B2 PdAl [Pm$\bar{3}$m], +0.5% equibiaxial strain in (110) | PBE | lowest zone-center optical phonon frequency (negative if imaginary) 214.0 cm⁻¹
LiCa3MgB3N6 [R-3m], +1.2% biaxial strain in the (0001) plane | r2SCAN | cell length a 10.14 angstrom | lattice parameter c 5.748 angstrom | calculated density 2.608 g/cc | mean NN distance 1.726 angstrom | distance from nitrogen to the closest atom in its first coordination shell 1.331 angstrom | longest N–neighbour distance in the first coordination sphere 1.331 angstrom
rhombohedral Sb [R$\bar{3}$m] | PW91 | mean atomic volume 32 Å³/atom; vs expt.: volume 29.96 Å³/atom (4 K, diffraction)
CdCo$_{3}$O$_{4}$ [Pm] | r2SCAN (remark: not the ground state) | total magnetic moment per atom 1.1 μ_B/atom
ordered SrHf$_{0.5}$Ti$_{0.5}$O$_{3}$ [Pmm2], [100] axis strained uniaxially by +1.5% | MACE-MPA-0 (machine-learned potential) | mean atomic volume 14 Å³/atom
NaCoO2 [P-3m1] | optB86b-vdW+U (remark: doubtful: it includes the strain energy of another functional's geometry) | relative energy E$_{rel}$ (reference: R$\bar{3}$m structure) 44.99 meV atom⁻¹
SnGeSTe [Cm], -1% uniaxial strain along [010] | PBE | computed band-gap energy 0.4 eV
YBiIn$_{2}$O$_{6}$ [P$\bar{3}$m1], +3% equibiaxial strain in (0001) | PBEsol | conduction-band effective mass 0.55 m0